formula & space group & method & V/N [Å^3/atom] & experiment \\
\hline
hexagonal La-Al compound LaAl$_{5}$ & P6/mmm, #191 & r²SCAN+rVV10 & 19.9 & - \\
Sc2NiGa8 & P4/mmm & DFT (r2SCAN) & 16.3 & - \\
trigonal silver gallium aluminum oxide Ag$_{2}$GaAlO$_{4}$ & P$\bar{3}$m1, #164 & DFT (r2SCAN) & 11.5 & - \\
monoclinic silver titanium oxide Ag$_{2}$TiO$_{3}$ & C2/c, #15 & hybrid DFT (HSE06) & 13.6 & volume = 13.18 Å³/atom (diffraction) \\